PBE+D3(BJ) gives a two-dimensional (2D) nanosheet of Mo2 Nb1 O11 Ta1 (R3m) (2 layers thick) (remark: doubtful) an electron affinity of 6.41 eV.
EAM (force field) gives the (001) surface of MoNi (P4/nmm) (10.9 Å film) a surface energy of 2.73 J/m2.
HSE06@PBE predicts that a two-dimensional (2D) nanosheet of alpha-tin selenide (1-layer) has an ionization potential of 4.56 eV. As measured, SnSe (orthorhombic (GeS-type, Pnma)) has an ionisation energy of 4.92 eV ((100) face, XPS secondary cut-off).
AM05 gives a (10-10) slab of L11 NiCu (5.0 Å thick film) a magnetic moment of 0.20 μB/atom.
GGA-PBE predicts that Ru2Sb2TeS (P21) has a shortest distance between two atoms of 2.392 Å.
HSE06 predicts that a two-dimensional (2D) nanosheet of HfSe2 (hafnium diselenide) has an ionization potential of 5.95 eV.
r²SCAN predicts that a Sn-on-In substitution in Fe1 In2 Mn1 O6 (P-6m2) (substituted fraction x = 1/6) (remark: not the ground state) has a net spin moment of the cell of 26.05 μB and a largest spin moment on one atom of 3.725 μB.
PBE0@PBE predicts that a (11-20) slab of Bi1 Li2 Nb1 O6 (R-3) (7.9 Å thick film) has an ionization potential of 8.76 eV.
MEAM (force field) predicts that a (110) slab of Al2 Co1 Ni1 (P4/mmm) (8.2 Å thick film) has a surface energy of 1.50 J/m2.
GGA-PBE gives the (010) surface of NbW (Cmmm) (6.8 Å film) a mean distance to the nearest neighbour of 2.760 Å, a distance between the film's outermost nuclei of 4.643 Å and a shortest distance between two atoms of 2.710 Å.
rVV10 predicts that Ge4 O1 S1 Se1 Te1 (Pm) (remark: doubtful: the cell and its end members may not have kept one structure) has an energy of mixing from Ge4S2SeTe and Ge4O2SeTe in the Pm structure of 31.55 meV/atom.
HSE06 predicts that Ga5 N6 Sc1 (R3) has a calculated widest gap near the Fermi level of 3.446 eV and a calculated gap between filled and empty levels of 3.446 eV.
GGA-PBEsol gives a (0001) slab of corundum-type indium oxide (9.7 Å thick film) an ionization potential of 6.60 eV. As measured, In2O3 (Ia-3) has an ionisation energy of 8.15 eV.
HSE06@PBE predicts that a (11-20) slab of ordered MgS0.25Se0.75 (P-6m2) (4.5 Å thick film) has an electron affinity of 2.99 eV.
r²SCAN predicts that a (100) slab of N2 Ta1 W1 (Pmn2_1) (9.2 Å thick film) has a density of states within about 0.2 eV of the Fermi level of 0.377 states/eV per atom.
GGA-PBEsol gives an In-on-Si substitution (site 1 of 2) in ordered Sn0.5GeSi1.5N4 (C2) (substituted fraction x = 1/6) a net spin moment of the cell of 0.998 μB and a largest spin moment on one atom of 0.166 μB.
GGA-PBEsol gives a (001) slab of C54 titanium disilicide (Fddd) (10.6 Å thick film) a surface energy of 2.13 J/m2.
r²SCAN gives the (11-20) surface of InGaNAs (P3m1) (3.7 Å film) (remark: doubtful: it includes the strain energy of another functional's geometry) a surface energy of -0.08 J/m2.
MACE-MPA-0 (machine-learned potential) predicts that a (001) slab of Cu1 Ni2 Sn1 (Cmcm) (4.3 Å thick film) has a surface energy of 1.09 J/m2.
HSE06 gives a sheet of Cr2ICl2Br3 (remark: doubtful: it includes the strain energy of another functional's geometry) an energy of mixing from Cr2Cl3Br3 and Cr2I3Br3 as such sheets of -1.195 meV/atom.
r²SCAN gives C2 Hf2 N1 Zr1 (C2/m) a volume of 12.3 Å³/atom.
GGA-PBEsol predicts that a neutral vacancy on the Ba sublattice in Ba2 Mg1 (I4/mcm) (cell size N_atoms = 24) has a mean outward shift of the defect site's first shell of neighbours of -0.045 Å and a largest shift of a host atom of 0.457 Å.
PW91 gives a (001) slab of rock-salt scandium nitride (8.9 Å thick film) an electron affinity of 3.21 eV.
revTPSS gives an As-on-Ge substitution in ordered RuGe0.25Si0.75 (R3) (substituted fraction x = 1/4) (remark: doubtful: it includes the strain energy of another functional's geometry) a substitution energy of 0.64 eV.
PBE+D3(BJ) gives a sheet of rhombohedral BiI3 (R-3) (2 layers) an electron affinity of 3.93 eV.
r²SCAN gives a Zn-on-Cu substitution (site 1 of 2) in Cu2SnS3 (dicopper tin trisulfide) (Cc) (dopant: Zn, 8.33%) a lattice constant a of 6.652 Å, a lattice constant b of 11.52 Å, a lattice constant c of 6.726 Å, a mean distance from the doped site to its 4 nearest neighbours of 2.353 Å and a change in volume per atom of 1.342 %.
MACE-MPA-0+D3(BJ) (machine-learned potential) predicts that rock-salt YN (Fm-3m) has a volume of 14.5 Å³/atom. When YN (Fm-3m) is measured, the volume is 14.65 Å³/atom (diffraction).
GGA-PBEsol predicts that zinc-blende ZnO has a bulk modulus of 145 GPa. As measured, ZnO (P63mc) has a bulk modulus of 139.4 GPa (adiabatic).
r²SCAN predicts that V substituting for Ti (site 2 of 2) in La2Ti2O7 (Cmc21) (1 in 8) (remark: doubtful) has a largest spin moment on one atom of 0.682 μB.
LDA predicts that Pt1 Se4 Sn1 (P2/m) (remark: doubtful) has a density of states within about 0.2 eV of the Fermi level of 0.079 states/eV per atom.
rigid-ion Morse (force field) predicts that a (001) slab of layered perovskite strontium orthotitanate (18.8 Å thick film) has a surface energy of 0.68 J/m2.
GFN1-xTB (tight binding) predicts that ordered W0.5Mo0.5S0.25Se1.75 (P3m1) has a calculated widest gap near the Fermi level of 0.954 eV and a calculated gap between filled and empty levels of 0.954 eV.